Computed values

Calculations on ZnPdMn2 (#123) with DFT-PBE (remark: not the ground state; without LO-TO splitting) yield a maximum zone-center phonon frequency (no LO-TO splitting) of 219 cm⁻¹.

With PET-MAD-S 1.6 (machine-learned potential), we obtain for an isolated sheet of Sn2Ti2S7Se (uniaxial strain of +1.6% parallel to the shortest primitive vector) an E_strain of 1.963 meV atom⁻¹ and an in-plane uniaxial stress (+ tensile, − compressive) of 1.045 N/m.

With PET-OMAD-S (machine-learned potential), we obtain for Cs2AgYBr6 (P4/mmm) (P4/mmm order with 33% unlike pairs) an energy relative to the ordered Fm-3m structure of 42.96 meV atom⁻¹.

Calculations on CdHgTe2 (#160) with DFT-PBE yield an atomic volume of 36 Å^3/atom.

With DFT-PBEsol, we obtain for Mg2TiGeO6 (R3) (+1.6% uniaxial strain along [0001], other dimensions held) an electron effective mass m* of 1.33 m0.

Calculations on Ca2ScVO6 (I4/m) (-2% biaxial strain in the (001) plane) with hybrid DFT (HSE06) yield a computed band-gap energy of 2.9 eV.

With DFT-PBEsol, we obtain for NiPtCoFe (#47) (-1% (001) biaxial strain) an atomic volume of 12 Å^3/atom.

With hybrid DFT (HSE06), we obtain for Ga2MnSe4 (#121) a computed band-gap energy of 1.8 eV. Experiment gives Ga2MnSe4 (defective chalcopyrite, I-4) a band gap of 2.67 eV (single crystal, 0 K, temperature-dependent optical absorption).